Task: estimate the r2SCAN+rVV10 result for Ga2 Ni2 Sn1 [P3̄m1, trigonal].
Answer: near-Fermi-level density of states (DOS, window half-width ≈ 0.2 eV) 0.247 states/eV per atom

Task: estimate the DFT-PBEsol result for Cr3 Sb8 W1 [P422, tetragonal] (biaxial ε_∥ = -2.4%, (110) plane) (remark: without LO-TO splitting).
Answer: highest optical phonon frequency at Γ 252 cm^-1

Task: estimate the DFT-r2SCAN result for MoN₂ (molybdenum dinitride) [P6̄m2, hexagonal] (biaxial ε_∥ = -2%, (0001) plane).
Answer: calculated min. direct gap 1.369 eV

Q: What does DFT-PBEsol give for ordered Mg₀.₅Zn₀.₅O [P4/nmm, tetragonal] (4 GPa)?
A: The calculated min. direct gap is 3.209 eV.
When Mg0.5Zn0.5O (alloy, P63mc) is measured, the band gap is 4.5 eV (film).

Task: estimate the DFT-HSE06 result for Co1 Ge1 Ni1 Si3 [R3m, rhombohedral].
Answer: mean atomic volume 13.0 Å3/atom

Task: estimate the HSE06+D3 result for GeH (germanium monohydride) [R3̄m, rhombohedral] (remark: doubtful: it relaxed to a cell whose proportions differ from the given one's by over 8%).
Answer: calculated min. direct gap 1.808 eV

Task: estimate the CHGNet 0.3.0 (machine-learned potential) result for Cu3 Ir4 [R3, rhombohedral].
Answer: mean atomic volume 13.6 Å3/atom

Task: estimate the DFT-r2SCAN result for Ca1 S2 Y1 [P4/mmm, tetragonal] (remark: without LO-TO splitting).
Answer: highest optical phonon frequency at Γ 304 cm^-1

Task: estimate the DFT-PBEsol result for In3AlO6 [R3] (remark: doubtful).
Answer: reciprocal of the direction-averaged inverse hole effective mass 2.674 mₑ

Task: estimate the DFT-r2SCAN result for Ni1 Pd3 W1 [Cm, monoclinic].
Answer: average distance between Pd and its 12 nearest neighbours 2.717 Å and average distance between Ni and its 12 nearest neighbours 2.700 Å

Q: What does DFT-PBEsol give for Au1 Ta3 [Cmmm, orthorhombic]?
A: The mean atomic volume is 17.3 Å3/atom.
Experimentally, Au1 Ta3 (Pm-3n) has a volume of 17.78 Å³/atom (diffraction).

Q: What does DFT-HSE06 give for NiPtAl2 [P4/mmm]?
A: The softest optical mode frequency at q = 0 (negative if unstable) is 94.73 cm^-1.

Task: estimate the DFT-r2SCAN result for Cd2Mg2SeTe3 [R3m].
Answer: mean atomic volume 32.7 Å3/atom

Task: estimate the DFT-HSE06 result for RhNiCuIn [F-43m].
Answer: calculated band-gap energy 0.00 eV

Q: What does WC give for RbMgCl₃ (rubidium magnesium trichloride) [Pm3̄m, cubic] (biaxial ε_∥ = +0.5%, (110) plane)?
A: The mean atomic volume is 25.4 Å3/atom.
Measurements on unstrained RbMgCl3 (P63/mmc) find a volume of 25.54 Å³/atom (diffraction).

Q: What does DFT-PBEsol give for Hf1 In6 Sc4 Ti1 [I4/mmm, tetragonal] (remark: doubtful: two programs disagree under PBEsol)?
A: The near-Fermi-level density of states (DOS, window half-width ≈ 0.4 eV) is 0.766 states/eV per atom.

Q: What does DFT-r2SCAN give for Nb1 Si6 Ti1 W1 [P2, monoclinic]?
A: The mean atomic volume is 13.9 Å3/atom.

Task: estimate the DFT-PBEsol result for Cr3Cu2 [I4/mmm] (at 4 GPa) (remark: doubtful).
Answer: calculated band-gap energy 0.00 eV

Q: What does r2SCAN+D3(BJ) give for AuCN (gold monocyanide) [P6mm, hexagonal]?
A: The softest optical mode frequency at q = 0 (negative if unstable) is 229.9 cm^-1.

Task: estimate the DFT-PBEsol result for AgInTe2 [R3m] (remark: metallic, and in good metals electrons carry most of the heat; the lattice part leaves out scattering by electrons, so may be too high).
Answer: softest optical mode frequency at q = 0 (negative if unstable) 25.46 cm^-1, Tr(κ_L)/3 at room temperature 1.944 W m-1 K-1, phonon thermal conductivity perpendicular to the c-axis at room temperature 2.142 W m-1 K-1 and lattice thermal conductivity (κ_xx + κ_yy + κ_zz)/3 at room temperature with one isotope per element 1.951 W m-1 K-1
Experimentally, AgInTe2 (I-42d) has a thermal conductivity of 2.05 W/(m K) (polycrystal, 295 K, laser flash). Experimentally, AgInTe2 (chalcopyrite, I-42d) has a thermal conductivity of 0.015 W/(cm K).

Task: estimate the PBE0-1/3 result for InAl2NP2 [Imm2] (+1.5% biaxial strain in the (001) plane).
Answer: calculated min. direct gap 2.959 eV

Task: estimate the DFT-PBEsol result for MgHfO3 [R32].
Answer: m_e* 1.01 mₑ

Task: estimate the DFT-PBEsol result for Sb1 Ta1 Ti1 [I4/mmm, tetragonal] ([001]–[110] shear strain: +3.6%).
Answer: near-Fermi-level density of states (DOS, window half-width ≈ 0.2 eV) 0.622 states/eV per atom, strain-induced change in total energy 2.399 meV per atom and τ 1.149 GPa

Task: estimate the optB86b-vdW result for Pd3 Pt1 Sr2 [R3̄m, rhombohedral] (remark: doubtful: it includes the strain energy of another functional's geometry).
Answer: formation energy from the elements -0.72 eV per atom